| Formula | Space group | System | Method | Remark | Result | experiment |
|---|---|---|---|---|---|---|
| Al3 In4 N8 Y1 | Cm, No. 8 | - | HSE06@PBE | - | calculated band gap 1.9 eV | - |
| In2GaAlO6 | P-6m2 | - | LDA | - | hole mass (harmonic mean over directions) 1.745 m_e | - |
| Ag1 O1 S1 Sb1 | P3m1, No. 156 | - | PBEsol | - | formation energy -0.4 eV/atom | - |
| Al2 Ga1 In1 N6 Sc2 | C2, No. 5 | under an applied pressure of 4 GPa | PBEsol | - | lattice constant a 5.315 Å; lattice constant b 9.113 Å; lattice constant c 5.311 Å; density 5.668 g/cm³; mean distance to the nearest neighbour 2.079 Å; shortest distance from Ga to its first shell of neighbours 2.071 Å | - |
| zinc-blende aluminium nitride | - | -1% equibiaxial strain in (111) | PBE | - | volume 11 Å³/atom | unstrained AlN (P63mc): volume = 10.43 Å³/atom (diffraction) |
| Bi2 Cu1 | I4/mmm, No. 139 | - | PBE+D3(BJ) | - | volume 24 Å³/atom | - |
| zinc-blende cadmium(II) oxide | - | +1% equibiaxial strain in (110) | LDA | - | energy relative to the unstrained cell 1.079 meV/atom; mean in-plane stress, positive in tension 1.109 GPa | - |
| L12 NbZn3 | Pm-3m | - | PBEsol | - | elastic constant C44 100.5 GPa; Poisson's ratio (Hill average) 0.257; longitudinal speed of sound in a polycrystal 5.486 km/s; transverse speed of sound in a polycrystal 3.139 km/s; elastic Debye temperature 424.7 K | - |
| N5 Nb1 Zr4 | Immm, No. 71 | - | PBE | - | density of states within about 0.2 eV of the Fermi level 0.372 states/eV per atom | - |
| O1 Pb2 S1 | P-4m2, No. 115 | - | LDA | without LO-TO splitting | highest zone-center phonon frequency 260 cm-1 | - |
| Ag4 Gd1 La1 Sn4 | P4mm, No. 99 | -1% equibiaxial strain in (110) | PBEsol | - | strain normal to the (110) plane 1.050 % | - |
| ordered W0.25Mo0.75 | Cmmm, No. 65 | -1.5% uniaxial strain parallel to [010] | PBEsol | - | volume 15 Å³/atom | - |